Calculated properties

Formula & Space group & System & measured & Functional & Calculated smallest direct gap [eV] \\
\hline
1T-hafnium diselenide & P$\bar{3}$m1 & at 2 GPa & HfSe2 (1T, P-3m1) at ambient pressure: smallest direct gap 2.02 eV (reflectivity) & r²SCAN0 & 2.929 \\
zinc-blende aluminum phosphide & F$\bar{4}$3m & - & smallest direct gap 3.62 eV (experimental value from Madelung's handbook) & TASK & 4.787 \\
KCsH$_2$ & R3m & - & - & r2SCAN & 3.152 \\
barium zirconate (BaZrO$_3$) & C222$_1$ & on the lattice of BaTiO3 & unstrained BaZrO3 (cubic perovskite, Pm-3m): smallest direct gap 4.89 eV (UV-visible transmittance) & GW (G0W0 from PBEsol) & 4.616 \\
Bi$_3$AsO$_4$F$_4$ & P1 & - & - & HSE06+D3(BJ) & 4.614 \\
VTlF$_6$ & R$\bar{3}$m & on the lattice of TlTaF6 & - & mBJ & 3.326 \\
PtBaTeO$_6$ & P312 & - & - & HSE06 & 3.940 \\
silver aluminum sulfide (AgAlS$_2$) & P3m1 & -3% biaxial strain in the (0001) plane & unstrained AgAlS2 (chalcopyrite, I-42d): band gap 3.13 eV & WC & 1.579 \\
Cd$_4$SSe$_3$ & P$\bar{4}$3m & - & - & PBEsol0 & 2.079 \\
ZnAl2Se4 & I-4 & - & band gap 3.52 eV (at 13 K, by optical spectroscopy, on a single crystal) & HSE06 & 3.316 \\
Bi$_2$SrBa$_2$ & P$\bar{3}$m1 & - & - & DD-RSH-CAM & 0.567 \\
AcF$_2$I & P$\bar{3}$m1 & -0.8% uniaxial strain along [1-100] & - & HISS & 5.785 \\